First-principles data

Fe3GeO4 [I-42m, no. 121], at 6 GPa
functional: DFT (r2SCAN)
remark: not the ground state
change in volume: -3.911 %

AlCoNbLi [P4_2/mmc, no. 131]
functional: LAK
remark: doubtful: it includes the strain energy of another functional's geometry
energy relative to the F-43m order: 153.7 meV/atom

Sc2PdCu2 [I4/mmm]
functional: PET-MAD-S 1.6 (machine-learned potential)
formation energy: -0.5 eV per atom

C28H16S2 [P2_1/c, no. 14], at 3 GPa
functional: PET-OMAD-S+D3(BJ) (machine-learned potential)
volume: 8 Å³ per atom
observed: C28H16S2 (P21/c) at ambient pressure: volume 10.14 Å³/atom (113 K, diffraction)